Calculated properties

r²SCAN+rVV10 gives CdI2-type GeI2 (space group P-3m1) (+0.75% biaxial strain in the (0001) plane) an elastic strain energy of 0.637 meV per atom and a mean in-plane stress σ_∥ (positive = tensile) of 0.374 GPa.
MS2 predicts that PdSi (space group P4/nmm) has a V/N of 14.0 Å^3/atom. Measurements on PdSi (Pnma) find a volume of 14.51 Å³/atom (diffraction).